DFT results

Compound; Space group; Case; Method; Remark; V/N [A^3/atom]; experiment
YCd3; Fm-3m; at a pressure of 3 GPa; LDA; -; 20.2; YCd3 (Fm-3m) at ambient pressure: volume 25.45 Å³/atom (diffraction)
SrPbNb2O6; P4/mmm; (001) in-plane biaxial strain of +1%; SevenNet-l3i5 (machine-learned potential); -; 14.0; -
InAlCdO4; R3m; -; SevenNet-l3i5 (machine-learned potential); -; 12.7; -
Fe2ZrWO8; Amm2; -; PBE; not the ground state; 14.1; -
infinite-layer CaCuO2; -; -; PBE; -; 12.1; -
Bi8Se3P; P3m1; -; PBE+D3(BJ); -; 29.1; -
Mg2TlAl; F-43m; -; PBEsol+D3(BJ)-ATM; -; 21.1; -
NiTi2; Fm-3m; -; PBEsol; -; 16.0; NiTi2 (Fd-3m): volume 14.94 Å³/atom (diffraction)
edgarbaileyite (Hg6Si2O7); -; (010) in-plane biaxial strain of +1%; MACE-MPA-0 (machine-learned potential); -; 18.3; unstrained Hg6Si2O7 (C2/m): volume 16.74 Å³/atom (diffraction)
Li3As; Fm-3m; -; vdW-DF-C09; -; 14.5; Li3As (P63/mmc): volume 16.27 Å³/atom (diffraction)
AgInTe2; R3m; (11-20) in-plane biaxial strain of -1.6%; PET-OMAD-S (machine-learned potential); -; 26.2; unstrained AgInTe2 (I-42d): volume 33.02 Å³/atom (diffraction)
Sc3CoC4; Immm; -; LDA; -; 10.5; volume 11.11 Å³/atom (293 K, diffraction)